Calculated properties

Crystal & Space group & Case & observed & Method & Result \\
\hline
Sc$_{5}$In$_{3}$N$_{8}$ & Cm & Al incorporated on the In sublattice ($\mathrm{Al_{In}}$) (site 1 of 3), 1 in 6 & - & PBE & unit-cell parameter a 14.04 Å; cell length b 3.234 Å; lattice parameter c 10.66 Å; mean dopant–neighbour distance over the 6 closest atoms 2.177 Å; atomic volume change ΔΩ/Ω$_{0}$ -2.236 % \\
Sb$_{2}$STe$_{2}$ & P3m1 & - & - & PBE+D3(BJ) & unit-cell parameter a 4.141 Å; lattice parameter c 28.84 Å \\
Ta6In5 & P63/mmc & - & - & PBE & unit-cell parameter a 9.464 Å; lattice parameter c 5.702 Å \\
BiSbS$_{2}$I$_{2}$ & Pmc2$_{1}$ & - & - & PBE+D3(BJ) & unit-cell parameter a 4.106 Å; cell length b 10.13 Å; lattice parameter c 8.438 Å; density 6.138 g/cm^3; nearest-neighbor distance averaged over all atoms 2.768 Å; mean layer spacing 10.13 Å \\
GeSb$_{2}$Se$_{4}$ & R$\bar{3}$m & - & - & PBEsol & unit-cell parameter a 3.868 Å; lattice parameter c 38.02 Å \\
LaIrSi$_{3}$ & I4mm & Al incorporated on the Si sublattice ($\mathrm{Al_{Si}}$) (5-fold site), 3.7% Al & - & r2SCAN & unit-cell parameter a 4.291 Å; lattice parameter c 9.898 Å; mean dopant–neighbour distance over the 5 closest atoms 2.633 Å; atomic volume change ΔΩ/Ω$_{0}$ 0.393 % \\
TaNbSb$_{2}$ & Imm2 & Se incorporated on the Sb sublattice ($\mathrm{Se_{Sb}}$) (next to 4 Nb and 2 Ta), 10% Se & - & PBEsol & unit-cell parameter a 3.665 Å; cell length b 3.679 Å; lattice parameter c 12.07 Å; mean dopant–neighbour distance over the 6 closest atoms 2.654 Å; atomic volume change ΔΩ/Ω$_{0}$ -1.651 % \\
MnP-type IrSi & - & - & a = 5.546 Å (powder, on the paper's own axes), density = 13.1 g/cm³ & PBE & unit-cell parameter a 5.575 Å; cell length b 3.272 Å; lattice parameter c 6.312 Å; density 12.71 g/cm^3; nearest-neighbor distance averaged over all atoms 2.423 Å; minimum nearest-neighbour distance 2.423 Å \\
GaAl$_{5}$As$_{6}$ & Pmm2 & - & - & PBEsol & unit-cell parameter a 4.016 Å; cell length b 12.06 Å; lattice parameter c 5.672 Å \\
Ba & Im-3m & La substituting for Ba, 1 in 32 & - & PBEsol & unit-cell parameter a 4.857 Å; mean dopant–neighbour distance over the 8 closest atoms 4.088 Å; atomic volume change ΔΩ/Ω$_{0}$ -1.750 % \\
1T-TaSe$_{2}$ & P$\bar{3}$m1 & - & a = 3.477, c = 6.263 Å (1T), density = 8.569 g/cm³ (1T) & PBE+D3(BJ) & unit-cell parameter a 3.441 Å; lattice parameter c 6.155 Å; density 8.918 g/cm^3; nearest-neighbor distance averaged over all atoms 2.596 Å; mean interatomic distance between selenium and its 3 nearest neighbouring atoms 2.596 Å \\
GaAl$_{3}$S$_{6}$ & Cm & - & - & PBEsol & unit-cell parameter a 15.24 Å; cell length b 3.597 Å; lattice parameter c 6.956 Å; density 3.065 g/cm^3; nearest-neighbor distance averaged over all atoms 2.287 Å; β (conventional cell) 102.9 degrees \\
vacancy-ordered double perovskite Cs$_{2}$ZrI$_{6}$ & - & - & a = 11.613 Å (K2PtCl6 type) & r2SCAN & unit-cell parameter a 11.82 Å; density 4.497 g/cm^3; nearest-neighbor distance averaged over all atoms 3.165 Å; minimum nearest-neighbour distance 2.874 Å \\
RhCo & P$\bar{6}$m2 & - & - & PBE & unit-cell parameter a 2.659 Å; lattice parameter c 4.202 Å; density 10.44 g/cm^3; nearest-neighbor distance averaged over all atoms 2.602 Å; minimum nearest-neighbour distance 2.602 Å \\
NbWSSe3 & P3m1 & Bi substituting for Se (site 2 of 3), 8.33% Bi & - & r2SCAN+D3(BJ) & unit-cell parameter a 3.347 Å; lattice parameter c 12.91 Å; mean dopant–neighbour distance over the 3 closest atoms 2.913 Å; atomic volume change ΔΩ/Ω$_{0}$ 1.344 % \\
CdZnO$_{2}$ & P3m1 & In incorporated on the Cd sublattice ($\mathrm{In_{Cd}}$), 1 in 9 & - & PBE & unit-cell parameter a 3.449 Å; lattice parameter c 5.688 Å; mean dopant–neighbour distance over the 4 closest atoms 2.095 Å; atomic volume change ΔΩ/Ω$_{0}$ 0.110 % \\
Hg$_{2}$STe & P3m1 & - & - & PBEsol & unit-cell parameter a 4.381 Å; lattice parameter c 7.204 Å; density 7.778 g/cm^3; nearest-neighbor distance averaged over all atoms 2.620 Å; minimum nearest-neighbour distance 2.539 Å \\
Sc$_{4}$InN$_{5}$ & I4/m & - & - & PBE & unit-cell parameter a 7.215 Å; lattice parameter c 4.549 Å \\
BaSr$_{3}$F$_{8}$ & C2/m & Sc incorporated on the Sr sublattice ($\mathrm{Sc_{Sr}}$) (site 1 of 2), 11.1% Sc & - & PBEsol & unit-cell parameter a 13.70 Å; cell length b 4.106 Å; lattice parameter c 7.112 Å; mean dopant–neighbour distance over the 8 closest atoms 2.342 Å; atomic volume change ΔΩ/Ω$_{0}$ -2.412 % \\
ScSbSe$_{2}$Te & R3m & - & - & r2SCAN+D3(BJ) & unit-cell parameter a 4.012 Å; lattice parameter c 29.19 Å; density 5.536 g/cm^3; nearest-neighbor distance averaged over all atoms 2.800 Å; mean interatomic distance between antimony and its 6 nearest neighbouring atoms 2.915 Å \\
CuIn$_{2}$PS$_{2}$ & I$\bar{4}$m2 & - & - & PBEsol & unit-cell parameter a 4.016 Å; lattice parameter c 16.59 Å; density 4.820 g/cm^3; nearest-neighbor distance averaged over all atoms 2.408 Å; minimum nearest-neighbour distance 2.307 Å \\
Pt3Ni5Ge2Si2 & P3m1 & - & - & PBEsol & unit-cell parameter a 3.932 Å; lattice parameter c 11.54 Å \\
AlGaAs$_{2}$ & I$\bar{4}$m2 & Hg incorporated on the Al sublattice ($\mathrm{Hg_{Al}}$), 1 in 8 & - & PBE & unit-cell parameter a 8.142 Å; lattice parameter c 11.63 Å; mean dopant–neighbour distance over the 4 closest atoms 2.634 Å; atomic volume change ΔΩ/Ω$_{0}$ 1.340 % \\
AgCuAs2Te2 & Pmn21 & - & - & PBE & unit-cell parameter a 4.308 Å; cell length b 12.81 Å; lattice parameter c 5.996 Å; density 5.784 g/cm^3; nearest-neighbor distance averaged over all atoms 2.533 Å; minimum nearest-neighbour distance 2.410 Å \\